* ZrHf₂CN₂ in P3̄m1, no. 164, +3% uniaxial strain along [0001]: DFT-r2SCAN average volume per atom 12.2 Å3/atom
* ordered Hg₀.₅Cd₀.₅Te in R3̄m, no. 166: LDA (VWN) calculated energy gap 0.00 eV
* AlYBN₃ in P3m1, no. 156: MACE-MPA-0 (machine-learned potential) average volume per atom 11.7 Å3/atom
* ordered CdS₀.₅Te₀.₅ in P4̄m2, no. 115: MACE-MPA-0 (machine-learned potential) average volume per atom 31.1 Å3/atom
* ordered Si₂.₅Ge₀.₅C₂ in Cm, no. 8, +1.6% biaxial strain in the (001) plane: DFT-PBEsol a-axis length 10.96 Å, lattice parameter b 3.207 Å, lattice parameter c 8.023 Å, ρ_calc 3.550 g/cm³, average distance from each atom to its closest neighbor 1.955 Å, shortest Ge–neighbor distance in the first coordination shell 2.300 Å
* Pb₃Si₃Sb₈ in Pm, no. 6: DFT-PBE d_avg (Sb site to first-shell neighbours) 2.734 Å
* fcc iron: TPSS (remark: not the ground state; doubtful: it includes the strain energy of another functional's geometry) energy with respect to the hexagonal close-packed structure -51.61 meV per atom
* HfZr3O8 in Pmmm: PBE0 calculated energy gap 5.75 eV
* ordered Ge₀.₅Sn₀.₅O₂ in C2, no. 5: mBJ (remark: doubtful) reciprocal of the direction-averaged inverse hole effective mass 3.661 m₀
* AgCrSe₂ (silver chromium diselenide) in R3m, no. 160, spins alternating (0001) planes: mBJ magnetic moment per atom 0.00 μB/atom; vs observed: AgCrSe2 (hexagonal delafossite-type, polar R3m): saturation moment per atom 0.7 μB (single crystal, in a saturating field, pulsed-field magnetization)
* wurtzite AlSb in P63mc: DFT-PBEsol reciprocal of the direction-averaged inverse hole effective mass 0.208 m₀, Voigt–Reuss–Hill shear modulus 28.00 GPa, Hill-averaged Young's modulus 71.59 GPa, elastic constant C11 95.29 GPa, elastic constant C12 37.49 GPa; vs observed: AlSb (F-43m): hole mass 0.39 m_e; AlSb (zincblende, F-43m): shear modulus 31.1 GPa (isotropic polycrystal average), Young's modulus 79.4 GPa (isotropic polycrystal average)
* Hf₃Ti₂CrN₆ (hafnium titanium chromium nitride) in Pm, no. 6: HSEsol magnetic moment per atom 0.20 μB/atom
* WNbSi₄ (tungsten niobium silicide) in P4/mmm, no. 123: r2SCAN+rVV10 heat of formation -0.39 eV atom⁻¹
* NbWAsP3 in Cm: revPBE (remark: doubtful: it includes the strain energy of another functional's geometry) heat of formation -0.42 eV atom⁻¹
* BiAlSe₃ (bismuth aluminum selenide) in R3c, no. 161: MACE-MPA-0 (machine-learned potential) heat of formation -0.50 eV atom⁻¹
* Pb2ZrTiO6 in P4mm: DFT-PBEsol (remark: without LO-TO splitting) highest optical phonon frequency at Γ 783 1/cm
* zinc-blende CdS in F-43m, -3% biaxial strain in the (111) plane: DFT-PBE effective mass of electrons 0.12 m₀; vs observed: unstrained CdS (wurtzite, P63mc): electron mass 0.21 m_e (300 K)
* Pb₂HfZrO₆ (lead hafnium zirconium oxide) in Fm3̄m, no. 225: DFT-r2SCAN ρ_calc 9.090 g/cm³, average distance from each atom to its closest neighbor 2.240 Å, a-axis length 8.292 Å, average distance from the Pb site to its 12 nearest neighbors 2.932 Å
* Hg2AsI in R3m: PET-MAD-S 1.6 (machine-learned potential) average volume per atom 34.3 Å3/atom
* ordered Hf₀.₇₅Ti₀.₂₅O₂ in Cmmm, no. 65: DFT-PBEsol calculated energy gap 1.69 eV
* Ba₂PbO₄ (barium orthoplumbate) in Pbam, no. 55, on the lattice of Sr2PbO4: DFT-PBE calculated energy gap 1.29 eV; vs observed: unstrained Ba2PbO4 (tetragonal, I4/mmm): band gap 1.7 eV (powder)
* Be5Au in F-43m: BLYP average DOS within approximately ±0.2 eV of the Fermi level 0.145 states/eV per atom
* Ga₃PAs₂ in Pmm2, no. 25: r2SCAN+D3(BJ) (remark: doubtful: it includes the strain energy of another functional's geometry) heat of formation -0.46 eV atom⁻¹
* Cs2ZnSnI6 in P4/m: DFT-PBEsol average volume per atom 40.7 Å3/atom
* MgAlCH in P4/mmm: DFT-r2SCAN heat of formation 0.04 eV atom⁻¹
* delafossite ScAgO₂: DFT-PBE calculated minimum direct band gap 2.882 eV
* Re₂YSiC in Cmcm, no. 63, +1.5% uniaxial strain along [001]: DFT-r2SCAN a-axis length 3.915 Å, lattice parameter b 10.83 Å, lattice parameter c 7.365 Å, ρ_calc 10.66 g/cm³, average distance from each atom to its closest neighbor 2.207 Å, shortest Si–neighbor distance in the first coordination shell 2.483 Å
* La₂RuAlO₆ (lanthanum ruthenium aluminum oxide) in R3̄, no. 148, -1.5% uniaxial strain along [0001], other dimensions held: DFT-PBEsol average DOS within approximately ±0.2 eV of the Fermi level 0.439 states/eV per atom, spin polarization near the Fermi level -87.72 %, max. atomic spin moment ms 0.541 μ_B, total energy per atom referenced to zero strain 2.350 meV per atom, uniaxial stress (+ tensile, − compressive) -4.349 GPa
* ZrNbO₄ (zirconium niobium oxide) in P4/mmm, no. 123: PBE+D3(BJ)-ATM average volume per atom 10.6 Å3/atom
* GeSb2Se4 in R3m: rev-vdW-DF2 heat of formation -0.24 eV atom⁻¹
* WReS₂Se₂ in P3m1, no. 156: SCAN average DOS within approximately ±0.2 eV of the Fermi level 0.451 states/eV per atom
* HfSi2O6 in C222: GLLB-SC calculated energy gap 9.22 eV